Simulation summary

4H-C was studied in rev-vdW-DF2, where its C33 equals 1233 GPa, its C44 equals 476.1 GPa, its VRH Poisson's ratio equals 0.068, its Vickers hardness H<sub>V</sub> from an empirical formula equals 78.78 GPa, its v<sub>L</sub> (polycrystal) equals 17.97 km/s and its shear sound speed (polycrystalline) equals 12.23 km/s. When C (diamond, Fd-3m) is measured, the Poisson's ratio is 0.07 (298 K), the Knoop hardness is 68.65 GPa (natural), the longitudinal speed of sound is 18000 m/s (average value) and the transverse speed of sound is 12.8 km/s. 1T-HfS<sub>2</sub> [P-3m1, no. 164] was studied in PBE+D3(BJ), where its C33 equals 44.50 GPa and its C44 equals 12.55 GPa. tetragonal AsB<sub>2</sub>Sb [P-4m2, no. 115] was studied in PBEsol, where its C33 equals 230.6 GPa, its C44 equals 119.3 GPa, its VRH Poisson's ratio equals 0.170, its Vickers hardness H<sub>V</sub> from an empirical formula equals 15.34 GPa, its v<sub>L</sub> (polycrystal) equals 6.659 km/s and its shear sound speed (polycrystalline) equals 4.199 km/s. tetragonal AlIn<sub>2</sub>P<sub>3</sub> [I-4m2, no. 119] was studied in r2SCAN, where its C33 equals 108.6 GPa, its C44 equals 51.48 GPa, its VRH Poisson's ratio equals 0.278, its Vickers hardness H<sub>V</sub> from an empirical formula equals 5.955 GPa, its v<sub>L</sub> (polycrystal) equals 5.615 km/s and its shear sound speed (polycrystalline) equals 3.116 km/s. wurtzite InP was studied in PBE, where its C33 equals 121.0 GPa, its C44 equals 26.20 GPa, its VRH Poisson's ratio equals 0.278, its Vickers hardness H<sub>V</sub> from an empirical formula equals 4.731 GPa, its v<sub>L</sub> (polycrystal) equals 4.709 km/s and its shear sound speed (polycrystalline) equals 2.611 km/s. In the lab, InP (F-43m) shows a Poisson's ratio of 0.36, a longitudinal speed of sound of 5.16 km/s and a transverse speed of sound of 3.1 km/s. In the lab, InP (cubic, F-43m) shows a Knoop hardness of 430 kgf/mm². tetragonal AsKLi<sub>2</sub>O<sub>4</sub> [I-42m, no. 121] was studied in PBEsol, where its C33 equals 71.39 GPa, its C44 equals 31.84 GPa, its VRH Poisson's ratio equals 0.260, its v<sub>L</sub> (polycrystal) equals 5.580 km/s, its shear sound speed (polycrystalline) equals 3.179 km/s and its Θ<sub>D</sub> (elastic) equals 455.0 K. Within LDA, stishovite (SiO2) [P42/mnm] is found to have a C33 of 742.1 GPa, a C44 of 251.9 GPa, a VRH Poisson's ratio of 0.215, a v<sub>L</sub> (polycrystal) of 11.86 km/s, a shear sound speed (polycrystalline) of 7.144 km/s and a Θ<sub>D</sub> (elastic) of 1190 K. When it is measured, the C33 is 776 GPa (stishovite (rutile structure), 298 K), the C44 is 252 GPa (stishovite (rutile structure), 298 K), the Poisson's ratio is 0.217 (stishovite, 298 K, isotropic aggregate average from single-crystal elastic constants), the longitudinal speed of sound is 11.7 km/s (stishovite, 298 K, isotropic average from elastic moduli), the transverse speed of sound is 7.16 km/s (stishovite, 300 K) and the Debye temperature is 1217 K (stishovite, from elastic constants, from room-temperature mean sound velocity). Ba2TiPbO6 [P4/mmm] was studied in PBEsol, where its C33 equals 263.3 GPa, its C44 equals 80.61 GPa, its VRH Poisson's ratio equals 0.250, its v<sub>L</sub> (polycrystal) equals 5.909 km/s, its shear sound speed (polycrystalline) equals 3.412 km/s and its Θ<sub>D</sub> (elastic) equals 467.1 K. Within PBE, tetragonal Ba<sub>2</sub>O<sub>3</sub> [I4<sub>1</sub>md, no. 109] is found to have a C33 of 104.7 GPa, a C44 of 17.20 GPa, a VRH Poisson's ratio of 0.319, a v<sub>L</sub> (polycrystal) of 3.972 km/s, a shear sound speed (polycrystalline) of 2.050 km/s and a Θ<sub>D</sub> (elastic) of 252.8 K. hexagonal GaN [P-6m2, no. 187] was studied in rev-vdW-DF2, where its C33 equals 29.90 GPa, its C44 equals 15.35 GPa and its VRH Poisson's ratio equals 0.282. Experiment gives GaN (P63mc) a Poisson's ratio of 0.23 (biaxial strain, survey of literature data, x-ray lattice strain). Within PBEsol, ilmenite MgO<sub>3</sub>Ti is found to have a C33 of 267.1 GPa, a C44 of 80.28 GPa, a VRH Poisson's ratio of 0.280, a v<sub>L</sub> (polycrystal) of 8.626 km/s, a shear sound speed (polycrystalline) of 4.766 km/s and a Θ<sub>D</sub> (elastic) of 729.0 K. When it is measured, the longitudinal speed of sound is 8.38 km/s (ilmenite structure, polycrystal), the transverse speed of sound is 4.49 km/s (ilmenite structure, polycrystal) and the Debye temperature is 687 K (from elastic constants, from the density and sound velocities measured by Liebermann). Within PBEsol, trigonal AgCu<sub>2</sub>In [P-3m1, no. 164] is found to have a C33 of 181.1 GPa, a C44 of 42.91 GPa, a direction-averaged ω<sub>p</sub> of 8.107 eV, a bare in-plane plasma frequency ω<sub>p</sub>,ab of 8.259 eV, a c-axis Drude plasma frequency of 7.793 eV and a (ρλ)_avg over directions of 8.421 10⁻¹⁶ Ω m². S [P3121] was studied in LDA (remark: doubtful: it relaxed to a cell whose proportions differ from the given one's by over 8%), where its C33 equals 136.1 GPa, its C44 equals 24.23 GPa and its VRH Poisson's ratio equals 0.286. In the lab, S (amorphous, glassy) shows a Poisson's ratio of 0.379 (273 K). Within PBEsol, tetragonal O<sub>4</sub>SiZr [I-4m2, no. 119] is found to have a C33 of 323.1 GPa, a C44 of 43.78 GPa, a VRH Poisson's ratio of 0.358, a v<sub>L</sub> (polycrystal) of 8.021 km/s, a shear sound speed (polycrystalline) of 3.773 km/s and a Θ<sub>D</sub> (elastic) of 561.6 K. When O4SiZr (zircon (metamict)) is measured, the transverse speed of sound is 4.086 km/s (298 K, metamict, radiation-damaged; Hill average, ultrasonic pulse). When O4SiZr (zircon, I41/amd) is measured, the Poisson's ratio is 0.25 (298 K). When O4SiZr (zircon, metamict) is measured, the longitudinal speed of sound is 8.308 km/s (single crystal, 298 K, metamict (radiation-damaged), Hill average from single-crystal elastic constants, ultrasonic pulse) and the Debye temperature is 607.5 K (single crystal, 298 K, from elastic constants, metamict (radiation-damaged), another sample, Hill average, ultrasonic pulse). Within SCAN, rutile TiO2 [P42/mnm] is found to have a C33 of 502.2 GPa, a C44 of 116.4 GPa, a VRH Poisson's ratio of 0.301, a v<sub>L</sub> (polycrystal) of 9.477 km/s, a shear sound speed (polycrystalline) of 5.060 km/s and a Θ<sub>D</sub> (elastic) of 770.7 K. In experiments on it, the C33 is 483.95 GPa (rutile, single crystal, 298 K), the C44 is 123.9 GPa (rutile, single crystal), the Poisson's ratio is 0.27 (rutile, isotropic average), the longitudinal speed of sound is 9.253 km/s (rutile, single crystal, 298 K, Hill average from single-crystal constants, ultrasonic pulse), the transverse speed of sound is 5.137 km/s (rutile, single crystal, 298 K, Hill average from single-crystal constants, ultrasonic pulse) and the Debye temperature is 760 K (rutile). ilmenite-type O<sub>3</sub>SnZn [R-3, no. 148] was studied in PBEsol, where its C33 equals 213.3 GPa and its C44 equals 27.60 GPa. Within PBE, trigonal BaCd<sub>2</sub>P<sub>2</sub> [P-3m1, no. 164] is found to have a C33 of 90.39 GPa, a C44 of 29.36 GPa, a VRH Poisson's ratio of 0.241, a v<sub>L</sub> (polycrystal) of 4.187 km/s, a shear sound speed (polycrystalline) of 2.446 km/s and a Θ<sub>D</sub> (elastic) of 271.8 K. trigonal AlGa<sub>2</sub>P<sub>3</sub> [P3m1, no. 156] (keeping the AlGa<sub>2</sub>As<sub>3</sub> lattice) was studied in PBEsol, where its C33 equals 120.0 GPa, its C44 equals 40.75 GPa, its VRH Poisson's ratio equals 0.143, its v<sub>L</sub> (polycrystal) equals 5.859 km/s, its shear sound speed (polycrystalline) equals 3.782 km/s and its Θ<sub>D</sub> (elastic) equals 435.9 K. Within PBEsol, tetragonal AlInN<sub>4</sub>Y<sub>2</sub> [P-4m2, no. 115] is found to have a C33 of 113.5 GPa, a C44 of 44.49 GPa, a VRH Poisson's ratio of 0.345, a v<sub>L</sub> (polycrystal) of 5.889 km/s, a shear sound speed (polycrystalline) of 2.868 km/s and a Θ<sub>D</sub> (elastic) of 392.0 K. Within LDA, 2H-AsGa is found to have a C33 of 163.7 GPa, a C44 of 35.30 GPa, a VRH Poisson's ratio of 0.259, a Vickers hardness H<sub>V</sub> from an empirical formula of 6.606 GPa, a v<sub>L</sub> (polycrystal) of 4.996 km/s and a shear sound speed (polycrystalline) of 2.851 km/s. When AsGa (F-43m) is measured, the Poisson's ratio is 0.24, the Knoop hardness is 731 kgf/mm² (298 K), the longitudinal speed of sound is 5150 m/s and the transverse speed of sound is 3.35 km/s (300 K). Within optB88-vdW, PbPtS4 [P-3m1] is found to have a C33 of 33.59 GPa, a C44 of 10.86 GPa and a VRH Poisson's ratio of 0.289. Within PBEsol, tetragonal Ge<sub>2</sub>PbSn [P-4m2, no. 115] is found to have a C33 of 68.44 GPa and a C44 of 30.77 GPa. trigonal SSeZn<sub>2</sub> [P3m1, no. 156] was studied in LDA, where its C33 equals 142.3 GPa, its C44 equals 23.80 GPa, its VRH Poisson's ratio equals 0.332, its v<sub>L</sub> (polycrystal) equals 4.863 km/s, its shear sound speed (polycrystalline) equals 2.440 km/s and its Θ<sub>D</sub> (elastic) equals 297.4 K. MgCdHgS3 [P3m1] was studied in PBEsol, where its C33 equals 90.80 GPa, its C44 equals 14.43 GPa, its VRH Poisson's ratio equals 0.371, its v<sub>L</sub> (polycrystal) equals 4.063 km/s, its shear sound speed (polycrystalline) equals 1.838 km/s and its Θ<sub>D</sub> (elastic) equals 213.2 K.